Calculated properties

Task: estimate the r2SCAN-L result for Al2PAs [R-3m] (+0.8% biaxial strain in the (0001) plane).
Answer: volume 17 Å³ per atom

Task: estimate the HISS result for CuAsS [P-3m1].
Answer: volume 19 Å³ per atom
As measured, CuAsS (Pnma) has a volume of 19.35 Å³/atom (298 K, diffraction).